TM run on Ti7TaC4 (R3m) finished: average volume per atom = 13.3 Å3/atom
BEEF-vdW run on W5MoN6 (P-62m) finished: E_f = -0.04 eV per atom
MACE-MPA-0 (machine-learned potential) run on Ni2Co3 (R-3m) finished: E_f = 0.01 eV per atom
hybrid DFT (HSE06) run on CdHg₄S₃Te₂ (No. 8) finished: average volume per atom = 29.4 Å3/atom
optB88-vdW run on RbAcSeTe (No. 160) finished: E_f = -1.73 eV per atom
DFT-PBEsol run on LiMgInO₃ (No. 44) (remark: without LO-TO splitting) finished: highest optical phonon frequency at Γ = 572 cm-1
hybrid DFT (HSE06) run on Ni₂CuTi (No. 139) finished: density of states N(E) averaged over approximately E_F ± 0.2 eV = 0.336 states/eV per atom, avg. Fermi velocity v_F = 5.301 10⁵ m/s
DFT (r2SCAN) run on LaMgAg₂In₂ (No. 164) finished: product of resistivity and electron mean free path along the c direction = 16.44 10⁻¹⁶ Ω m²
rVV10 run on AgHS (No. 39), -0.75% biaxial strain parallel to (100) finished: lowest q = 0 optical phonon frequency ν_opt (minus sign if imaginary) = 48.25 cm-1
DFT-PBEsol run on CdN₆ (No. 5), under uniaxial strain of +2.4% in the [100] direction, other dimensions fixed finished: lowest q = 0 optical phonon frequency ν_opt (minus sign if imaginary) = 47.69 cm-1, average ε_∞ = 3.417, zero-frequency electronic refractive index (directional average) = 1.849
DFT-PBEsol run on CuAlCl₄ (No. 5) (remark: doubtful: it relaxed to a cell whose proportions differ from the given one's by over 8%) finished: static dielectric constant ε_0 = 4.5
MS-B86bl run on PtAu₄ (No. 87) finished: average volume per atom = 16.6 Å3/atom
evGW0@r2SCAN run on Ga₆AlN₇ (No. 119) finished: computed band-gap energy = 3.40 eV
PET-OMAD-S (machine-learned potential) run on WMo₃ (No. 71) finished: average volume per atom = 15.4 Å3/atom
DFT (r2SCAN) run on Ti₂Ru₂C₃N (No. 65), keeping the Ti₂Nb₂C₃N lattice finished: average distance from each atom to its closest neighbor = 2.046 angstrom, average distance from the Ru site to its 6 nearest neighbors = 2.207 angstrom
HSE06+D3(BJ) run on SbSI (No. 12) finished: lowest q = 0 optical phonon frequency ν_opt (minus sign if imaginary) = 34.07 cm-1
optB88-vdW run on Sn₅GeSi₃C (No. 8), at 0.5 GPa finished: computed band-gap energy = 0.00 eV
r2SCAN+D3(BJ)-ATM run on BaSrYAsO₆ (No. 216) finished: effective mass of electrons = 0.51 m0
DFT-PBEsol run on SrMoO₄ (No. 166) finished: average volume per atom = 11.9 Å3/atom; vs experiment: SrMoO4 (I41/a): volume = 14.59 Å³/atom (diffraction)
SevenNet-l3i5 (machine-learned potential) run on BaCuTe₂ (No. 119) (remark: without LO-TO splitting) finished: highest optical phonon frequency at Γ = 154 cm-1
hybrid DFT (HSE06) run on KAgC₂ (No. 123) (remark: without LO-TO splitting) finished: highest optical phonon frequency at Γ = 2049 cm-1; vs experiment: highest zone-centre phonon = 1963 cm⁻¹ (Raman)
r2SCAN+rVV10 run on HfZrS₄ (No. 15) (remark: without LO-TO splitting) finished: highest optical phonon frequency at Γ = 332 cm-1
DFT-PBEsol run on Cu₂Sc₂S₃Te (No. 5) (remark: doubtful) finished: static dielectric constant ε_0 = 27.3
DFT (r2SCAN) run on KClF6 (R-3), +2.25% uniaxial strain along [11-20] finished: computed band-gap energy = 3.53 eV
PBEsol+D3(BJ) run on LaAgTe (P4/nmm) finished: density of states N(E) averaged over approximately E_F ± 0.2 eV = 0.255 states/eV per atom
DFT (LDA) run on Sc2Al (I4/mmm) finished: E_f = -0.33 eV per atom
DFT (r2SCAN) run on B3N2P (C222), at 1.5 GPa finished: maximum first-shell B–neighbour separation r_max = 1.844 angstrom, change in cell volume = -0.549 %
MN12-SX run on Rb₂PbI₄ (No. 12) finished: computed minimum direct band gap = 3.421 eV
SOGGA run on IrPdCuGa (No. 216), -1% biaxial strain parallel to (001) finished: lowest q = 0 optical phonon frequency ν_opt (minus sign if imaginary) = 146.5 cm-1
revM06 run on La₂C₂N₄ClF (No. 6) finished: computed band-gap energy = 6.16 eV
DFT (r2SCAN) run on Ga₂PAs (No. 156) finished: unit-cell edge length a = 3.916 angstrom, c-axis lattice parameter = 6.462 angstrom, ρ = 4.748 g cm⁻³, average distance from each atom to its closest neighbor = 2.387 angstrom, minimum first-shell coordination distance d_min of P = 2.370 angstrom, maximum first-shell P–neighbour separation r_max = 2.387 angstrom
DFT (r2SCAN) run on half-Heusler LiAlGe finished: E_f = -0.37 eV per atom